Computed values

GFN1-xTB (tight binding) predicts that GaInN2 [R3m, No. 160] (-0.5% uniaxial deformation along [0001]) has a volume of 14.9 Å³/atom.
DFT (PBEsol) gives SiGe [I-4m2, No. 119] a volume of 16.6 Å³/atom.
r2SCAN meta-GGA predicts that AlBN2 [P-4m2, No. 115] ((001) in-plane biaxial strain of -2.4%) has a volume of 7.8 Å³/atom.
GW (G0W0@PBE) gives 1T-hafnium disulfide [P-3m1, No. 164] a theoretical band gap of 1.72 eV. As measured, it has a band gap of 2.06 eV (an indirect gap, at 20 K, by optical transmittance and thermoreflectance, on a single crystal).
DFT (PBEsol) predicts that SnCSi2Te8 [P3m1] has a density of 3.163 g/cm³, a mean distance to the nearest neighbour of 2.426 Å, a lattice constant a of 7.084 Å, a lattice constant c of 14.59 Å and a mean distance from the Te site to its first shell of neighbours of 2.434 Å.
rev-vdW-DF2 gives α-titanium [P6_3/mmc, No. 194] a volume of 17.1 Å³/atom. Experimentally, it has a volume of 17.64 Å³/atom (diffraction).
DFT (PBEsol) predicts that La2FeVO6 [P4/mmm] has a volume of 11.2 Å³/atom.
DFT-LDA predicts that YGaN2 [P-4m2] has an energy of formation of -1.29 eV/atom.
BLYP+D4 predicts that silica (SiO2) [I4_1/amd, No. 141] has a theoretical smallest direct gap of 6.923 eV. In the lab, SiO2 (P42/mnm) shows an optical gap of 8.75 eV (single crystal, 290 K, optical absorption threshold).
PET-MAD-S 1.6 (machine-learned potential) predicts that Zn4CdS5 [R3m, No. 160] (remark: without LO-TO splitting) has a top optical phonon of 345 cm-1.
GW (G0W0@PBE) predicts that Sb2STe2 [R3m, No. 160] has a theoretical smallest direct gap of 0.610 eV.
RPBE gives TaScCa2O6 [I4/m, No. 87] (remark: doubtful: it includes the strain energy of another functional's geometry) an energy of formation of -3.19 eV/atom.
PBE0@PBE gives AlGa3O6 [Cm, No. 8] (at a pressure of 12 GPa) a theoretical band gap of 5.75 eV. Measurements on Al0.5Ga1.5O3 (alloy, monoclinic beta, C2/m) find a band gap of 5.15 eV (film, XPS energy loss onset).
DFT (PBE) predicts that Ag2Cs2Br5I [Fmm2, No. 42] (remark: doubtful) has a shear modulus (Hill average) of 3.56 GPa, a Young's modulus (Hill average) of 9.74 GPa, a Poisson's ratio (Hill average) of 0.368, a longitudinal speed of sound in a polycrystal of 1.936 km/s, a transverse speed of sound in a polycrystal of 0.884 km/s and an elastic Debye temperature of 89.21 K.
SevenNet-l3i5 (machine-learned potential) predicts that MoHfSr2N4 [C2/m, No. 12] (remark: without LO-TO splitting) has a top optical phonon of 510 cm-1.
DFT (PBEsol) gives GeSe2 [I-42d] a hole mass (harmonic mean over directions) of 0.372 m_e.